First-principles data

compound; symmetry; case; functional; remark; result; lab value
Ta4N3; I4/mmm; uniaxial strain ∥ [001]: +2.4%, transverse dimensions constant; PBEsol; -; frequency of the lowest Γ-point optical mode (negative values denote imaginary frequencies) -42.37 cm-1; -
CGe3Si6; Imm2; -; LDA; -; frequency of the lowest Γ-point optical mode (negative values denote imaginary frequencies) 81.73 cm-1; -
MgPbF6; Fm-3m; -; PET-MAD-S 1.6 (machine-learned potential); -; frequency of the lowest Γ-point optical mode (negative values denote imaginary frequencies) -74.95 cm-1; -
Ti (titanium); Fddd; -; r2SCAN; -; V/N 17 Å^3/atom; Ti (P63/mmc): volume 17.66 Å³/atom (diffraction)
D1a WNi4; -; -; LDA; -; V/N 11 Å^3/atom; volume 11.67 Å³/atom (diffraction)
gray arsenic; -; uniaxially strained by -2% along [11-20]; rVV10; -; "DOS within ~0.2 eV of E_F 0.127 states/eV per atom; energy relative to the unstrained structure 2.180 meV/atom; σ_uniaxial (tensile > 0) -1.421 GPa"; -
CaMgAgY; F-43m; -; HSE06; without LO-TO splitting; top zone-centre optical mode 220 cm-1; -
InGa2; R-3m; -; r2SCAN; -; "DOS within ~0.2 eV of E_F 0.347 states/eV per atom; average Fermi velocity 11.43 10⁵ m/s; directionally averaged bare plasma frequency 7.774 eV; ħω_p,ab 7.249 eV; intraband plasma energy for polarisation parallel to the c axis 8.731 eV; bulk resistivity × MFP, directional mean 10.42 10⁻¹⁶ Ω m²"; -